First-principles data

Measurements on Cs2LiYCl6 (Fm-3m) find a volume of 28.82 Å³/atom (diffraction). At the PET-OMat-S+D3(BJ) (machine-learned potential) level, elpasolite caesium lithium yttrium chloride shows a mean atomic volume of 28.4 Å3/atom.
According to r²SCAN+D3(BJ), Ba2CdH6 in Fm-3m has a mean atomic volume of 14.8 Å3/atom.
According to r²SCAN+D3(BJ), ZrSn2S4Se2 in P3m1 (at 2 GPa) has a mean atomic volume of 22.6 Å3/atom.
At the GGA-PBEsol level, AlSiP in R3m shows a mean atomic volume of 20.4 Å3/atom.
Experimentally, unstrained FePt (P4/mmm) has a volume of 13.80 Å³/atom (diffraction). According to HSE, fct iron platinum (+1% uniaxial strain along [100]) has a mean atomic volume of 14.2 Å3/atom.
At the optB88-vdW level, HfIr2Pt in Cmmm shows a mean atomic volume of 15.9 Å3/atom.
At the HSE level, AlGa3P2As2 in P3m1 (at 4 GPa) shows a mean atomic volume of 20.7 Å3/atom.
According to MACE-MPA-0 (machine-learned potential), NbNiCuAl in F-43m has a mean atomic volume of 13.8 Å3/atom.
At the MACE-MPA-0 (machine-learned potential) level, Mg3SnO in Pm-3m shows a mean atomic volume of 16.3 Å3/atom.
According to HISS, TaAlPt4 in F-43m has a mean atomic volume of 16.1 Å3/atom.
According to rVV10, SnPbW2S8 in P1 has a mean atomic volume of 22.7 Å3/atom.
According to HSE, Ag3Au5 in Amm2 has a mean atomic volume of 17.6 Å3/atom.